Calculated properties

Compound; Space group; Case; experiment; Method; Remark; Result
CuSe2 (copper diselenide); -; film, in (10-10) orientation,, approximately 10 Å thick, with Te on the outermost Se sites; -; PBEsol; -; density of states within about 0.2 eV of the Fermi level 0.506 states/eV per atom
VW2GeSi5 (010) surface; No. 42; 20.4 Å thick layer; -; HSE06; -; density of states within about 0.2 eV of the Fermi level 0.317 states/eV per atom
Y4N3 (11-20) surface; No. 166; 8.6 Å thick layer; -; r²SCAN+D3(BJ)-ATM; -; density of states within about 0.2 eV of the Fermi level 0.675 states/eV per atom
VRh2Ga; I4/mmm; (100) surface, 5.9 Å film; -; SOGGA; -; "density of states within about 0.2 eV of the Fermi level 1.129 states/eV per atom; spin polarisation near the Fermi level 35.15 %; largest spin moment on one atom 1.649 μB"
TiTa2Ge6 (001) surface; No. 21; 20.2 Å thick layer; -; SOGGA; -; density of states within about 0.2 eV of the Fermi level 0.567 states/eV per atom
NbMoN2 (11-20) surface; No. 194; 7.2 Å thick layer; -; LDA; -; density of states within about 0.2 eV of the Fermi level 0.616 states/eV per atom
Ti3Mo5; No. 12; -; -; r2SCAN; -; density of states within about 0.2 eV of the Fermi level 1.009 states/eV per atom
VB3; R-3m; -; -; r2SCAN; -; density of states within about 0.2 eV of the Fermi level 0.153 states/eV per atom
Ir4CuGa3; I4/mmm; (100) surface, 10.6 Å film; -; HISS; -; density of states within about 0.2 eV of the Fermi level 0.292 states/eV per atom
Cu2Al5; -; film, in (101) orientation,, approximately 8 Å thick, with Ni on the outermost Cu sites; -; HSE06; -; density of states within about 0.2 eV of the Fermi level 0.327 states/eV per atom
Ta3W4 (001) surface; No. 139; 11.3 Å thick layer; -; r²SCAN+SOC; -; density of states within about 0.2 eV of the Fermi level 0.856 states/eV per atom
RhZnSb; No. 216; -; -; HSE06; -; "density of states within about 0.2 eV of the Fermi level 0.411 states/eV per atom; mean Fermi velocity 10.19 10⁵ m/s"
Ca2Pd6Sb; No. 12; -; -; r²SCAN+D3(BJ)+SOC; -; density of states within about 0.2 eV of the Fermi level 0.459 states/eV per atom
Sc4ZrAg5 (110) surface; No. 123; 9.5 Å thick layer; -; r2SCAN; -; density of states within about 0.2 eV of the Fermi level 0.965 states/eV per atom
CoNiSi2; No. 4; -; -; vdW-DF2; -; density of states within about 0.2 eV of the Fermi level 0.403 states/eV per atom
UPtAl; No. 189; -; ordered moment = 1.16 μB (for U, 2 K, polarized neutron diffraction); r2SCAN; -; "density of states within about 0.2 eV of the Fermi level 1.017 states/eV per atom; spin polarisation near the Fermi level 50.66 %; largest spin moment on one atom 2.242 μB"
Ti5Co6Cu (001) surface; No. 71; 18.1 Å thick layer; -; BEEF-vdW; -; density of states within about 0.2 eV of the Fermi level 0.836 states/eV per atom
Ca3Ga2Ge4; C2/m; (010) surface, 8.2 Å film; -; HSE06; doubtful: the cells may differ in a second way, such as a distortion that only some of them made, so their differences needn't come from the stated change; density of states within about 0.2 eV of the Fermi level 0.193 states/eV per atom
Pd2InGa; P4/mmm; (110) surface, 10.9 Å film; -; PBEsol; -; density of states within about 0.2 eV of the Fermi level 0.359 states/eV per atom
CoPd2 (001) surface; No. 71; 4.0 Å thick layer; -; BEEF-vdW; -; "density of states within about 0.2 eV of the Fermi level 1.375 states/eV per atom; spin polarisation near the Fermi level -75.11 %; largest spin moment on one atom 2.125 μB"
Rh3Pd; I4/mmm; (100) surface, 7.6 Å film; -; r²SCAN+rVV10; -; density of states within about 0.2 eV of the Fermi level 1.801 states/eV per atom
YHfP2 (11-20) surface; No. 166; 3.8 Å thick layer; -; mBEEF; doubtful; density of states within about 0.2 eV of the Fermi level 0.485 states/eV per atom
NbNi (101) surface; No. 123; 13.2 Å thick layer; -; PBEsol; -; density of states within about 0.2 eV of the Fermi level 1.070 states/eV per atom
MoSi3C4 (010) surface; No. 8; 6.1 Å thick layer; -; LDA; -; density of states within about 0.2 eV of the Fermi level 0.333 states/eV per atom
AlCu (010) surface; No. 11; 11.9 Å thick layer; -; HSE06; -; density of states within about 0.2 eV of the Fermi level 0.276 states/eV per atom
RhPt (10-11) surface; No. 166; 9.4 Å thick layer; -; r2SCAN; -; density of states within about 0.2 eV of the Fermi level 1.708 states/eV per atom
Y3PdZn3Si2; No. 189; -; -; r2SCAN; -; density of states within about 0.2 eV of the Fermi level 0.381 states/eV per atom
CmAs; -; film, in (001) orientation,, approx. 12 Å thick, with Y on the outermost Cm sites; -; TM; -; "density of states within about 0.2 eV of the Fermi level 0.094 states/eV per atom; spin polarisation near the Fermi level 55.15 %; largest spin moment on one atom 6.702 μB"
Sc3Te4 (110) surface; No. 12; 11.6 Å thick layer; -; r2SCAN; -; density of states within about 0.2 eV of the Fermi level 0.473 states/eV per atom
Ca2LaZn3; No. 123; -; -; WC; -; density of states within about 0.2 eV of the Fermi level 0.787 states/eV per atom
BaAuNiSn2 (100) surface; No. 129; 9.4 Å thick layer; -; r2SCAN; doubtful; density of states within about 0.2 eV of the Fermi level 0.709 states/eV per atom
Ta2Mo3 (110) surface; No. 123; 4.5 Å thick layer; -; HSE06; doubtful; density of states within about 0.2 eV of the Fermi level 0.937 states/eV per atom